Computed values

GaAlPSb (space group Cm), on the lattice of GaAlAsSb
functional: PBE+D3(BJ)
computed band gap: 0.28 eV

FeNiBi₂ (space group Cmmm)
functional: DFT-PBEsol
DOS within ~0.4 eV of EF: 0.834 states/eV per atom
spin polarization near the Fermi level: -30.37 %
maximum site-projected spin moment: 2.397 μ_B

Co₃Cu₂ (space group C2/m)
functional: DFT-PBE
net magnetization: 0.97 μB/atom

STO (SrTiO₃) (space group Amm2)
functional: DFT-PBE
me*: 0.66 m_0
measured: SrTiO3 (phase not stated): electron mass = 5 m_e (1.4e+20 carriers per cm³, 0.3 to 4 K, density-of-states, all ellipsoids, n-type, electronic heat capacity)

Co₃SnP₄O₁₆ (space group Pm)
functional: PBE+U
maximum site-projected spin moment: 3.120 μ_B

MnP-type NiSi (space group Pnma), -1.5% biaxial strain in the (100) plane
functional: DFT (LDA)
atomic volume: 11.3 Å³ per atom
measured: unstrained NiSi (Pnma): volume = 12.15 Å³/atom (diffraction)

CoNi₂Ru (space group P3m1)
functional: DFT-PBEsol
c-axis Drude plasma frequency: 4.734 eV
ρ0λ averaged over transport directions: 6.101 10⁻¹⁶ Ω m²
basal-plane ρλ: 5.364 10⁻¹⁶ Ω m²
product of resistivity and electron mean free path along the c direction: 8.411 10⁻¹⁶ Ω m²

gaspéite (nickel(II) carbonate)
functional: DFT-r2SCAN
maximum site-projected spin moment: 1.668 μ_B
measured: ordered moment = 1.9 μB (for Ni, at 4.5 K, by neutron diffraction, on a powder)

ordered AuInSe₀.₅S₁.₅ (space group C2)
functional: DFT-r2SCAN
mass per unit volume: 6.494 g/cm^3
average nearest-neighbor distance ⟨dNN⟩: 2.400 angstrom
lattice parameter a: 12.69 angstrom
lattice parameter b: 5.968 angstrom
length of lattice vector c: 6.168 angstrom
β (conventional cell): 119.0 °

Eu₁₂Co₆Sn (space group Im3̄)
functional: PBE+U
net magnetization: 4.32 μB/atom

Hf₂MoTiO₈ (space group P4̄2m)
functional: DFT-PBEsol
enthalpy of formation: -3.02 eV per atom

NbWC₂ (space group Pmm2)
functional: LAK
DOS within ~0.2 eV of EF: 0.620 states/eV per atom
average band velocity magnitude at EF: 3.578 10⁵ m/s

TaSi3C3Sn (space group P3m1)
functional: DFT-PBE
DOS within ~0.2 eV of EF: 0.501 states/eV per atom

lithium zirconium nitride (Li₂ZrN₂) (space group P3̄m1)
functional: DFT-PBE
ε(0): 39.8

HfSn₃Te₈ (space group R3̄m)
functional: DFT-PBE
mass per unit volume: 6.410 g/cm^3
average nearest-neighbor distance ⟨dNN⟩: 2.940 angstrom
lattice parameter a: 8.285 angstrom
length of lattice vector c: 20.33 angstrom
average distance from the Te site to its 3 nearest neighbors: 2.988 angstrom

Al₂SbBi (space group R3m)
functional: DFT-HSE06
computed lowest direct band-gap energy E_dir: 1.078 eV

YCu₂Lu (space group Fm3̄m)
functional: SevenNet-l3i5 (machine-learned potential)
modulus of rigidity (Hill average): 25.11 GPa
Young's modulus (Voigt–Reuss–Hill average): 67.57 GPa
elastic tensor component C11: 108.7 GPa
elastic tensor component C12: 55.18 GPa
elastic tensor component C44: 24.07 GPa
ν_VRH: 0.346

LiCuIn₂Se₄ (space group I4̄), (001) plane strained biaxially by -2.4%
functional: DFT-PBE
out-of-plane strain ε⊥ for the (001) orientation: 2.782 %

MgHgCl4 (space group P-4m2), at 2 GPa
functional: B3LYP
computed band gap: 3.64 eV

PbZnSSe (space group P3m1), uniaxial [0001] strain of -1.5%
functional: rev-vdW-DF2
lattice parameter a: 3.931 angstrom
length of lattice vector c: 7.211 angstrom
mass per unit volume: 6.602 g/cm^3
average nearest-neighbor distance ⟨dNN⟩: 2.623 angstrom
shortest Se–neighbor distance in the first coordination shell: 2.854 angstrom
maximum distance from Se to its first-shell neighbors: 3.093 angstrom

Ta2O5 (space group Cmmm), -1% biaxial strain in the (010) plane
functional: DFT (LDA)
remark: doubtful
me*: 0.38 m_0

PtPdMn₂ (space group C2/m)
functional: DFT-PBEsol
remark: not the ground state
average distance from the Mn site to its 12 nearest neighbors: 2.737 angstrom

ordered ZnS₀.₅Se₀.₅ (space group P3m1), (0001) plane strained biaxially by -1.5%
functional: MACE-MPA-0 (machine-learned potential)
strain energy: 4.182 meV per atom
mean biaxial stress (tension positive): -2.078 GPa

ordered AlP₀.₇₅As₀.₂₅ (space group Pm), (100) plane strained biaxially by -1.5%
functional: HSE06@PBE
computed band gap: 1.98 eV